B5H9 (I4mm): theory against experiment

### Density
| source | value | notes |
|---|---|---|
| r2SCAN | 0.74 g/cm³ | calculated |
| r2SCAN+rVV10 | 0.82 g/cm³ | calculated |
| r2SCAN+D4 | 0.81 g/cm³ | calculated |
| rev-vdW-DF2 | 0.835 g/cm³ | calculated |
| measured | 0.76 g/cm³ | tetragonal, single crystal |

### Volume
| source | value | notes |
|---|---|---|
| r2SCAN+rVV10 | 9.11 Å³/atom | calculated |
| r2SCAN+D3(BJ) | 8.907 Å³/atom | calculated |
| r2SCAN | 10.05 Å³/atom | calculated |
| r2SCAN+D4 | 9.28 Å³/atom | calculated |
| optB88-vdW | 8.706 Å³/atom | calculated |
| measured | 9.85 Å³/atom | diffraction |